Calculations on orthorhombic MgSiAs2 (space group Pna21) with PET-OMat-S (machine-learned potential) yield a frequency of the lowest Γ-point optical mode (negative values denote imaginary frequencies) of 58.03 1/cm.
Calculations on tetragonal FePt2Ni (space group P4/mmm) with PBE yield a magnetic moment per atom of 1.2 Bohr magnetons per atom.
With r²SCAN, we obtain for orthorhombic ordered Sn0.25Ge0.75S (space group Cmmm) (remark: doubtful: it includes the strain energy of another functional's geometry) a heat of formation of -0.2 eV atom⁻¹.
With PBE, we obtain for tetragonal PbCaZr2O6 (space group P4/mmm) a volume of 14 Å³ per atom.
Calculations on rhombohedral La4Ti3O12 (space group R-3) (-2.25% biaxial strain in the (0001) plane) with PBEsol (remark: doubtful) yield a hole conductivity effective mass (directional harmonic mean) of 2.696 m_e.
With PBEsol, we obtain for orthorhombic Co3Ag (space group Imm2) (+1.5% shear strain between [001] and [010]) a calculated band gap of 0.0 eV.
With GFN1-xTB (tight binding), we obtain for monoclinic ordered In0.75Al0.25N (space group C2/m) (+1% uniaxial strain along [001]) a strain energy of 1.009 meV atom⁻¹ and an applied uniaxial stress (σ > 0 for tension) of 2.302 GPa.
With PBE, we obtain for pre-perovskite PbTiO3 (space group I4/m) (-1% uniaxial strain along [001]) an average transverse strain of 0.480 %.
With revPBE, we obtain for cubic NbN a volume of 11 Å³ per atom. When it is measured, the volume is 10.52 Å³/atom (diffraction).
With PET-OMat-S (machine-learned potential), we obtain for rhombohedral LuCoMnO4 (space group R3m) (-1.5% biaxial strain in the (0001) plane) a strain energy of 4.521 meV atom⁻¹ and an average in-plane normal stress (+ tensile, − compressive) of -3.953 GPa.
Calculations on cubic perovskite LaAlO3 (+2.4% biaxial strain in the (001) plane) with PBEsol yield an average electron effective mass of 0.51 m_e.
With PET-MAD-S 1.6+D3(BJ) (machine-learned potential), we obtain for trigonal Se (space group P3121) (+1.5% biaxial strain in the (0001) plane) (remark: doubtful: it relaxed to a cell whose proportions differ from the given one's by over 8%) a strain energy of 0.647 meV atom⁻¹ and an average in-plane normal stress (+ tensile, − compressive) of 0.229 GPa.
With r²SCAN, we obtain for monoclinic PtNiGeSi (space group P21) (+3% biaxial strain in the (100) plane) a N(EF) of 0.452 states/eV per atom.
Calculations on Ga3Al3N5P (space group Cm) (-1.5% biaxial strain in the (001) plane) with MACE-MPA-0 (machine-learned potential) yield a strain energy of 4.575 meV atom⁻¹ and an average in-plane normal stress (+ tensile, − compressive) of -3.900 GPa.
Calculations on rhombohedral Zn2InGa3O8 (space group R-3m) (on the lattice of Zn2InAl3O8) with r²SCAN yield an average nearest-neighbour interatomic distance of 1.955 Å and an average of the 6 shortest interatomic distances from the Ga site of 1.970 Å.
Calculations on thortveitite (Sc2Si2O7) (space group C2/m) with GW (G0W0@PBE) yield a calculated direct gap Eg,dir of 7.392 eV.
With PBE+D3(BJ), we obtain for a two-dimensional crystal of Sb2Se3 (remark: doubtful) a hole conductivity effective mass (directional harmonic mean) of 0.603 m_e.
Calculations on orthorhombic ordered InP0.5As0.5 (space group Ima2) with MACE-MPA-0 (machine-learned potential) yield a longitudinal wave velocity of the polycrystalline aggregate of 4.332 km s⁻¹, a polycrystalline transverse sound velocity of 2.212 km s⁻¹ and a θD^el of 242.7 K.
With rSCAN, we obtain for ZrV2N3 (space group I4/mmm) an average DOS within approximately ±0.2 eV of the Fermi level of 0.627 states/eV per atom.
Calculations on SnGe (space group P63/mmc) with AM05+SOC (remark: doubtful: it includes the strain energy of another functional's geometry) yield a heat of formation of 0.2 eV atom⁻¹.
With PBE, we obtain for rhombohedral CsO3Cl (space group R3m) (+1.5% biaxial strain in the (11-20) plane) (remark: doubtful) a unit-cell edge length c of 9.016 Å. When unstrained CsO3Cl (R3m) is measured, a = 6.424, c = 8.254 Å (298 K, X-ray diffraction).
With MACE-MPA-0+D3(BJ) (machine-learned potential), we obtain for MnTe (space group Cmc21) (remark: doubtful) a volume of 31 Å³ per atom. Experiment gives MnTe (P63/mmc) a volume of 26.62 Å³/atom (diffraction).
With PBE, we obtain for wurtzite AlAs (space group P63mc) (on the lattice of GaAs) a frequency of the lowest Γ-point optical mode (negative values denote imaginary frequencies) of 71.66 1/cm.
Calculations on Hf2GeSiO8 (space group I-4m2) (on the lattice of Hf2SnSiO8) with PBEsol yield an average electron effective mass of 0.52 m_e.